DFT results

- Mg4La2Zn3Hg [Amm2]: PET-OMat-S (machine-learned potential) (remark: doubtful: the cell and its end members may not have kept one structure) mixing enthalpy with respect to I4/mmm Mg2LaZn2 and I4/mmm Mg2LaHg2 2.194 meV per atom
- ZrBe [Cmcm, no. 63]: DFT-r2SCAN computed band-gap energy 0.00 eV
- Pt3YP [I4mm, no. 107]: MACE-MPA-0 (machine-learned potential) bulk modulus 170 GPa
- AlCs2AgF6 [Fm-3m, no. 225]: DFT-HSE06 ΔEf -2.93 eV atom⁻¹
- Al2VTi5C4 [P3m1, no. 156]: DFT-HSE06 DOS near EF (about ±0.4 eV) 0.264 states/eV per atom
- InAsS4 [I-4, no. 82]: DFT-PBEsol volume per atom 25.1 A^3/atom
- MoWSiGe3 [Cm, no. 8], -1% uniaxial strain along [100]: optB88-vdW DOS near EF (about ±0.2 eV) 0.179 states/eV per atom
- Ti3Co2Cu [P4/mmm], -1.5% biaxial strain in the (001) plane: DFT-PBEsol lowest zone-centre optic mode frequency (negative when imaginary) 90.77 cm-1
- GaVHf [P4/nmm, no. 129]: WC volume per atom 16.5 A^3/atom
- LaFe2Si [C2/m]: DFT-HSE06 net magnetization 1.14 μ_B/atom
- Au7Cu2 [P-31m, no. 162]: PET-OMat-S (machine-learned potential) bulk modulus 134 GPa
- Ga4C2SSe [I-4, no. 82]: DFT-PBEsol volume per atom 16.2 A^3/atom
- AgMoTiHf [P4mm, no. 99]: DFT-PBEsol (remark: without LO-TO splitting) highest-frequency Γ mode without LO–TO splitting 275 cm-1
- BiZrTi [I4/mmm, no. 139]: DFT (LDA) DOS near EF (about ±0.4 eV) 1.162 states/eV per atom
- ordered Mo0.5W0.5O3 [Cmm2, no. 35]: PBE0 computed band-gap energy 3.23 eV
- Pt3Ti5 [P-4m2, no. 115]: PET-MAD-S 1.6 (machine-learned potential) volume per atom 15.6 A^3/atom
- InS [P6_3/mmc, no. 194]: r²SCAN+D3(BJ) (remark: without LO-TO splitting) highest-frequency Γ mode without LO–TO splitting 296 cm-1 [measured: InS (Pnnm): highest zone-centre phonon = 317.6 cm⁻¹ (single crystal, 300 K, Raman scattering)]
- Cd3SSeTe [P3m1]: PET-OMat-S (machine-learned potential) ΔEf -0.55 eV atom⁻¹
- ordered Sn0.25Ge0.75S2 [C2, no. 5]: DFT-HSE06 computed band-gap energy 3.35 eV
- O1-NiO2 [P-3m1], +3.6% shear strain between [1-100] and [0001]: r²SCAN+D3(BJ) energy difference ΔE with respect to the unstrained lattice 0.359 meV per atom, τ_shear 0.306 GPa
- Ti3Mn2Pd [P4/mmm], on the lattice of Hf3Mn2Pd: DFT-r2SCAN DOS near EF (about ±0.2 eV) 0.358 states/eV per atom
- Cu3V [I4/mmm, no. 139], on the lattice of VNi3: DFT-r2SCAN DOS near EF (about ±0.2 eV) 0.701 states/eV per atom, mean carrier speed at the Fermi energy 2.392 10⁵ m/s, spin polarisation of the electronic states near the Fermi level 49.06 %, maximum atom-resolved spin moment 1.604 Bohr magnetons, direction-averaged ωp 3.821 eV, basal-plane Drude plasma energy ħω_p 4.332 eV
- Ti2AlN [P63/mmc], +2% uniaxial strain along [1-100]: DFT (LDA) DOS near EF (about ±0.2 eV) 0.454 states/eV per atom, energy difference ΔE with respect to the unstrained lattice 4.554 meV per atom, axial stress under uniaxial loading (tensile positive) 5.796 GPa
- InAu4Y [Cmmm, no. 65]: WC computed band-gap energy 0.00 eV
- AlGaAsN [P3m1, no. 156]: PET-OMAD-S (machine-learned potential) bulk modulus 93 GPa
- Zn4MgSe2Te3 [I-4m2, no. 119], +2.4% uniaxial strain along [001], other dimensions held: DFT-HSE06 computed band-gap energy 1.96 eV
- GaTa [Cmcm, no. 63]: DFT-PBEsol volume per atom 16.0 A^3/atom
- BiPdOs [F-43m, no. 216]: DFT-HSE06 stiffness matrix element C44 43.22 GPa, Poisson's ratio (Voigt–Reuss–Hill average) 0.392, isotropic aggregate VP 3.805 km s⁻¹, polycrystalline transverse sound velocity 1.603 km s⁻¹, Debye temperature from elastic constants 199.2 K
- AuAg5Ti2 [Cmmm, no. 65]: DFT-r2SCAN ΔEf 0.02 eV atom⁻¹
- PbSnGe10 [Cm, no. 8]: DFT (LDA) DOS near EF (about ±0.4 eV) 0.108 states/eV per atom
- Sc2O2S [Immm, no. 71]: DFT-PBEsol mean electronic dielectric constant ε∞ 5.471, orientationally averaged refractive index in the long-wavelength limit 2.339
- Ga2GeSe [I-42d, no. 122]: DFT-HSE06 stiffness matrix element C44 43.89 GPa, highest zone-center phonon frequency of the computed cell 297.5 cm-1, Poisson's ratio (Voigt–Reuss–Hill average) 0.248, isotropic aggregate VP 4.574 km s⁻¹, polycrystalline transverse sound velocity 2.649 km s⁻¹, Debye temperature from elastic constants 303.3 K